Task: estimate the PBEsol result for NaBiS2 (sodium bismuth sulfide) in P-6m2, no. 187.
Answer: mass per unit volume 4.211 g/cc, lattice constant a 3.997 angstrom, unit-cell parameter c 8.441 angstrom and avg. NN distance at the Na site (2 neighbors) 2.572 angstrom

Task: estimate the PBEsol result for MgScTe2I in I-4m2, no. 119.
Answer: mass per unit volume 4.448 g/cc, average distance from each atom to its closest neighbor 2.822 angstrom, lattice constant a 4.332 angstrom, unit-cell parameter c 17.96 angstrom and avg. NN distance at the Te site (3 neighbors) 2.765 angstrom

Task: estimate the PBEsol result for HfN (hafnium nitride) in F-43m, no. 216.
Answer: mass per unit volume 11.01 g/cc, average distance from each atom to its closest neighbor 2.113 angstrom, lattice constant a 4.879 angstrom and minimum Hf–neighbor distance d_min 2.113 angstrom
Measurements on HfN (NaCl type, Fm-3m) find a density of 13.6 g/cm³.

Q: What does PBE give for vacancy-ordered double perovskite rubidium hexachlorotellurate in Fm-3m, no. 225 (-3.6% biaxial strain in the (001) plane)?
A: The mass per unit volume is 3.020 g/cc, the average distance from each atom to its closest neighbor is 2.789 angstrom, the shortest Te–neighbor distance in the first coordination shell is 2.551 angstrom, the maximum first-shell Te–neighbour separation r_max is 2.577 angstrom and the εzz (z normal to the (001) plane) is 3.225 %.
In experiments on unstrained Rb2TeCl6 (K2PtCl6 type, Fm-3m), the density is 3.15 g/cm³ (298 K, pycnometry).

Task: estimate the PBE result for Te2MoSe9 in Cmmm.
Answer: mass per unit volume 3.844 g/cc, average distance from each atom to its closest neighbor 2.545 angstrom, lattice constant a 7.955 angstrom, b lattice parameter 22.26 angstrom, unit-cell parameter c 5.181 angstrom and avg. NN distance at the Se site (2 neighbors) 2.570 angstrom

Q: What does PBEsol give for chalcopyrite lithium indium telluride?
A: The mass per unit volume is 4.831 g/cc, the average distance from each atom to its closest neighbor is 2.744 angstrom, the lattice constant a is 6.416 angstrom, the unit-cell parameter c is 12.59 angstrom and the avg. NN distance at the In site (4 neighbors) is 2.795 angstrom.
When LiInTe2 (I-42d) is measured, the density is 4.87 g/cm³ (tetragonal) and a = 6.418, c = 12.498 Å (chalcopyrite).

Q: What does PBE give for hcp Ag in P63/mmc?
A: The mass per unit volume is 10.04 g/cc, the average distance from each atom to its closest neighbor is 2.916 angstrom, the lattice constant a is 2.916 angstrom, the unit-cell parameter c is 4.845 angstrom and the avg. NN distance at the Ag site (12 neighbors) is 2.933 angstrom.
Experimentally, it has a = 2.93, c = 4.79 Å (diffraction). Experimentally, Ag (Fm-3m) has a density of 10.5 g/cm³ (bulk).

Task: estimate the PBE result for Ti4W2AlSn in R-3m, no. 166.
Answer: mass per unit volume 8.796 g/cc, average distance from each atom to its closest neighbor 2.738 angstrom, lattice constant a 4.545 angstrom, unit-cell parameter c 22.31 angstrom and avg. NN distance at the W site (14 neighbors) 2.970 angstrom